Computed values

Compound, Symmetry, Case, Method, Result, experiment
triiron aluminide (Fe₃Al), Fm-3m, (110) surface, r²SCAN, meta-GGA (r2SCAN) adsorption energy for *O -1.178 eV, -
intermetallic TbAl, Cmcm, ISPIN = 1, r²SCAN, ρ 6.21 g/cm³; D(EF) 0.989 per eV per atom, TbAl (Pbcm): density 6.621 g/cm³ (X-ray density)
BaTe2O6, Cmcm, -, G₀W₀@r2SCAN, computed fundamental band gap from G₀W₀ 4.10 eV, -
rhodium palladium boride RhPd₁₅B₈, Cm, -, r²SCAN, heat of formation -0.29 eV/atom, -
strontium calcium oxide Sr₄CaO₅, R-3m, -, "a hybrid's calculation of manganese's light (HSE06 ΔSCF on r2SCAN+U's structure, scaled to measurement)", Mn²⁺ emission energy 2.102 eV, -
titanium carbide Ti₆C, P-31m, (2-1-11) surface, r²SCAN, work function 3.98 eV, -
TbH2Br, R-3m, -, r²SCAN, vertical energy gap from the conduction band edge to the next band up 0.84 eV; closest approach in energy of the top valence band to the next lower band around the VBM 1.64 eV; lowest hole effective mass in any crystal direction 0.18 mₑ; depth of the highest opposite-spin valence state below the valence band maximum 0.00 eV; splitting between the top two valence bands at the VBM 1.98 eV, -
NbGeSb, P4/nmm, Ne interstitial defect (Neᵢ), r²SCAN, binding energy Eb of one inserted Ne atom -5.79 eV; change in cell volume induced by one extra neon atom 17.5 Å^3; change in the cell's net magnetic moment due to a single neon interstitial 0.00 Bohr magnetons, -